Calculated properties

At the PBE+U level, NaKNiF4 (space group I4mm, No. 107) shows a computed electronic band gap of 4.78 eV.

According to PBE, CuGaSn (space group I4mm, No. 107) has a computed electronic band gap of 0.00 eV.

At the PBE level, HfSeTe (space group P-6m2, No. 187) (-1.5% biaxial strain in the (0001) plane) shows a computed electronic band gap of 0.00 eV.

At the PBE level, Ba2HfZrO6 (space group P4/mmm, No. 123) (-0.8% biaxial strain in the (110) plane) shows a computed electronic band gap of 3.37 eV.

According to HSE06@PBE, Na2PdC2 (space group P-3m1, No. 164) has a computed electronic band gap of 1.61 eV. Experiment gives it a smallest direct gap of 2.09 eV (powder, diffuse reflectance).

At the GLLB-SC level, orthorhombic GeS (space group Pnma) (+2% uniaxial strain along [001]) shows a computed electronic band gap of 2.03 eV. Experiment gives unstrained GeS (Pnma) a band gap of 1.65 eV.

According to HSE06, ScGaN2 (space group R-3m) has a computed electronic band gap of 2.71 eV.

According to PBE0@PBE, GaAlAs2 (space group Cm, No. 8) has a computed electronic band gap of 2.30 eV.

According to AM05, HfVW2Si4 (space group Pmm2, No. 25) has a computed electronic band gap of 0.00 eV.

According to GW (G0W0@PBE), 1T-HfS2 (+1% uniaxial strain along [11-20]) has a computed electronic band gap of 1.81 eV. Experiment gives unstrained HfS2 (1T, CdI2-type, P-3m1) a band gap of 1.99 eV (300 K, optical absorption).

According to PBE, Al3P2As (space group P3m1) (+1.5% uniaxial strain along [1-100], other dimensions held) has a computed electronic band gap of 1.46 eV.

According to LDA, a sheet of SnS has a computed electronic band gap of 1.31 eV.